DFT results

When the (110) intermetallic FePt2Hg surface (space group P4/mmm, #123) (film thickness 6.1 Å) is calculated with DFT (LDA) (remark: doubtful: it includes the strain energy of another functional's geometry), the specific surface energy is 2.28 J/m^2. We ran DFT-PBEsol on the (100) surface plane of ordoñezite (ZnSb2O6) (film thickness 4.7 Å) and found that its mean distance to the closest neighbouring atom is 1.934 Å, its z_max − z_min of the slab's atomic positions is 4.504 Å and its minimum nearest-neighbour distance is 1.886 Å. We ran mBJ on Al4GaScIn2N8 (space group Cm, #8) and found that its calculated E_g is 2.88 eV. When Ga incorporated on the C sublattice (Ga_C) in CsCNS (space group Pnma, #62) (substitution level 1/8) is calculated with r²SCAN+D3(BJ), the total spin moment m_s of the cell is 1 Bohr magnetons and the maximum spin magnetic moment on a single atom is 0.579 Bohr magnetons. When Co (space group Fm-3m, #225) is calculated with vdW-DF-cx, the electronic density of states near the Fermi level (within about 0.2 eV) is 1.153 states/eV per atom, the avg. Fermi velocity v_F is 3.717 10⁵ m/s, the spin polarization P close to the Fermi level is -71.83 % and the maximum spin magnetic moment on a single atom is 1.570 Bohr magnetons. In experiments on Co (cubic close-packed (fcc), nanocrystalline, Fm-3m), the ordered moment is 1.8 μB (film, 21.6 nm, for Co, 300 K, SQUID magnetometry). We ran optB88-vdW on a two-dimensional structure of ScGe2SbS5 (space group P3m1, #156) (thickness 1 layer) and found that its average electron effective mass is 1.10 m_e. We ran PW91 on the (001) surface of RhCu2 (space group I4/mmm) (16.4 Å film) and found that its electronic density of states near the Fermi level (within about 0.2 eV) is 1.134 states/eV per atom. We ran DFT-r2SCAN on HfTi3N4 (hafnium titanium nitride) (space group Pm-3m, #221) (remark: doubtful: it includes the strain energy of another functional's geometry) and found that its alloy formation enthalpy from the Fm-3m parent compounds HfN and TiN is 17.64 meV atom⁻¹.